Simulation summary

Within r2SCAN, Ti₅SnSi₂ [I4/mcm] is found to have a cell volume per atom of 16.6 Å3/atom.

Na₂CaMnAl₂(PO₄)₂(OH)₂F₄ [P1̄] was studied in r²SCAN+U, where its cell volume per atom equals 10.4 Å3/atom.

Within r2SCAN, UGeSe [I4/mmm] is found to have a cell volume per atom of 22.6 Å3/atom. Experimentally, it has a volume of 21.87 Å³/atom (diffraction).

Sr₂Pt₃Zn₅ [Ibam] was studied in r2SCAN, where its cell volume per atom equals 19.5 Å3/atom.

Ba₈AgBi₅ [I4̄] was studied in r²SCAN+rVV10, where its cell volume per atom equals 42.2 Å3/atom.

Within r2SCAN, CuMnVS4 [Imma] is found to have a cell volume per atom of 17.1 Å3/atom.

Within r2SCAN, Ca₃Ni₇Si₂ [R3̄m] is found to have a cell volume per atom of 14.6 Å3/atom.

Within r2SCAN, CaMg₃Zn₈ [R3m] is found to have a cell volume per atom of 17.0 Å3/atom.

Within r2SCAN, Mg₂Pt₄Cu₃ [C2/m] is found to have a cell volume per atom of 14.2 Å3/atom.

Within r2SCAN, LiZrIrSn [F4̄3m] is found to have a cell volume per atom of 16.8 Å3/atom.

Within r2SCAN, La₂Rh₃IrGa₄ [P4̄m2] is found to have a cell volume per atom of 18.9 Å3/atom.

Within r²SCAN+rVV10, C17H14F3N3O2S [P-1] is found to have a cell volume per atom of 9.8 Å3/atom.

SbBO3 [P-1] was studied in r²SCAN+rVV10, where its cell volume per atom equals 13.0 Å3/atom.

BaCaCuTe₃ [Cmcm] was studied in r²SCAN+rVV10, where its cell volume per atom equals 31.2 Å3/atom.

La₂MgNi₃Ge₄ [P4̄m2] was studied in r2SCAN, where its cell volume per atom equals 18.2 Å3/atom.

Within r2SCAN, Ca₂Pd₃InGa₄ [P4̄m2] is found to have a cell volume per atom of 19.7 Å3/atom.

Within r2SCAN, CrRuPt₂ [P4/mmm] is found to have a cell volume per atom of 14.3 Å3/atom.

SrLa₂Ir [R3m] was studied in r2SCAN, where its cell volume per atom equals 39.9 Å3/atom.

ordered V₃Sn₀.₅Si₀.₅ [Pm3̄] was studied in r2SCAN, where its cell volume per atom equals 13.9 Å3/atom.

LaAgIn₂ [I4/mmm] was studied in r2SCAN, where its cell volume per atom equals 25.5 Å3/atom.

Within r2SCAN, Sr₇Cu₄₄As₂₃ [Fm3̄m] is found to have a cell volume per atom of 15.6 Å3/atom. As measured, it has a volume of 15.87 Å³/atom (295 K, diffraction).

Mg₂Ni₂Al₃ [C2/m] was studied in r2SCAN, where its cell volume per atom equals 15.4 Å3/atom.

Ag₃AuTe₂ [Ibam] was studied in r²SCAN+rVV10, where its cell volume per atom equals 24.5 Å3/atom. As measured, Ag3AuTe2 (I4132) has a volume of 23.37 Å³/atom (diffraction).

Within r²SCAN+rVV10, C₂H₃N [Cmc2₁] is found to have a cell volume per atom of 9.4 Å3/atom. Experiment gives C2H3N (Cmc21) a volume of 10.74 Å³/atom (206 K, diffraction).

Within r2SCAN, Mg₂(PO₄)Cl [Pna2₁] is found to have a cell volume per atom of 13.0 Å3/atom.

Within r²SCAN+rVV10, La3PTe2 [Immm] is found to have a cell volume per atom of 31.6 Å3/atom.

Within r2SCAN, MnSb₃ [Pnma] is found to have a cell volume per atom of 27.7 Å3/atom.

Cu₅Ge₂ [Cmcm] was studied in r2SCAN, where its cell volume per atom equals 13.2 Å3/atom.

MgHfPd2Sb2 [I-42d] was studied in r2SCAN, where its cell volume per atom equals 21.1 Å3/atom.

Ca2La [C2/m] was studied in r2SCAN, where its cell volume per atom equals 41.4 Å3/atom.

MnPt₂Cu [P4/mmm] was studied in r2SCAN, where its cell volume per atom equals 14.1 Å3/atom.

Ca₄PtN [C2/c] was studied in r2SCAN, where its cell volume per atom equals 24.7 Å3/atom.